Compound & Symmetry & System & Method & Result & observed \\
\hline
Sc$_2$NiP (scandium nickel phosphide) & Amm2, #38 & - & DFT-r2SCAN & phonon-limited resistivity at 300 K along the best direction in r2SCAN, with any correction for spin-orbit coupling 26.41 μΩ cm & - \\
ZrNbHgC (zirconium niobium mercury carbide) & P$\bar{3}$m1, #164 & (0001) surface plane & DFT-r2SCAN & surface energy 1.56 J/m2 & - \\
FePd8 & I4/mmm & (211) surface & DFT-r2SCAN & surface energy 1.79 J/m2 & - \\
ilmenite-type KSbO$_3$ & - & - & HSE06+D3 & volume 14.9 Å³/atom & volume = 15.11 Å³/atom (diffraction) \\